Calculated properties

K2CoMn2S4 (space group Ibam)
functional: r2SCAN+rVV10
density: 3.15 g/cm³
energy above competing phases: -4 meV/atom
cohesive energy: 4.04 eV/atom

NbCsI4Cl2 (space group I-4m2, no. 119)
functional: HSE06 with spin-orbit coupling
theoretical band gap: 1.11 eV

YBO3 (space group Pnma, no. 62)
functional: the RPA on formation and cohesion (on PBEsol's orbitals)
cohesive energy by the RPA: 6.67 eV per atom
formation energy by the RPA: -3.33 eV per atom

ThMgO3 (space group Pnma, no. 62), spin polarization neglected
functional: r2SCAN+U
formation energy: -3.67 eV/atom

SrGeB2O6 (space group P21/c, no. 14)
functional: PBE0
theoretical least direct gap: 7.19 eV
density: 4.26 g/cm³

Ru4GdGe4Sb2 (space group I-42m, no. 121)
functional: r²SCAN
density: 8.89 g/cm³
energy above competing phases: 61 meV/atom
cohesive energy: 4.95 eV/atom
states at Fermi level: 0.42 per eV per atom

C15 Ni2Pr
functional: GGA-PBE
bulk modulus: 106 GPa

TiHfB4 (space group Immm, no. 71)
functional: r²SCAN
density: 8.06 g/cm³
energy above competing phases: 28 meV/atom
cohesive energy: 7.03 eV/atom
states at Fermi level: 0.10 per eV per atom

Eu2GeSe4 (space group P21, no. 4)
functional: r²SCAN
formation energy: -1.46 eV/atom

Cu2Ba2Te2Se (space group R-3m, no. 166)
functional: GGA-PBE
theoretical least direct gap: 0.75 eV

InBi3Te6 (space group R3m, no. 160)
functional: HSE
theoretical least direct gap: 0.94 eV

Zn3LuCsTe5 (space group R3m, no. 160)
functional: r²SCAN
density: 5.84 g/cm³
energy above competing phases: 37 meV/atom
cohesive energy: 3.02 eV/atom

beta-TaON (space group P21/c, no. 14)
functional: GGA-PBE
theoretical band gap: 1.95 eV
observed: band gap = 2.5 eV

Pt3LuB2 (space group P6/mmm, no. 191)
functional: r²SCAN
formation energy: -0.57 eV/atom

MnNaO2 (space group Cmc21, no. 36)
functional: GGA-PBEsol
magnetic moment: 0.00 μB/atom

Y2LaGe6 (space group Immm, no. 71)
functional: r²SCAN
magnetic moment: 0.00 μB/atom

antiperovskite InCo3N
functional: r²SCAN
spin polarisation of a current along its best direction: 0.0 %
largest altermagnetic splitting: 0.00 eV
mean altermagnetic splitting: 0.000 eV

Be3Sc3Si2B (space group P-62m, no. 189)
functional: GGA-PBE
bulk modulus: 110 GPa

PbFCl-type SrBrF
functional: HSEsol
theoretical band gap: 6.31 eV

Tl3VS4 (space group I-43m)
functional: r²SCAN
density: 6.02 g/cm³
energy above competing phases: -90 meV/atom
cohesive energy: 3.58 eV/atom
observed: density = 6.22 g/cm³ (cubic, single crystal, 298 K)

pyrochlore Ti2Y2O7 (space group Fd-3m, no. 227)
functional: r2SCANh
magnetic moment: 0.00 μB/atom

AlOCl (space group Pmmn, no. 59)
functional: HSE06+D3
formation energy: -2.57 eV/atom
observed: formation enthalpy = -794.8 kJ/mol (powder, 298 K, solution calorimetry)

CrLiGeO4 (space group P-4m2, no. 115)
functional: HSE
theoretical band gap: 4.35 eV

TaLiO2F2 (space group Cmmm, no. 65)
functional: r²SCAN
magnetic moment: 0.00 μB/atom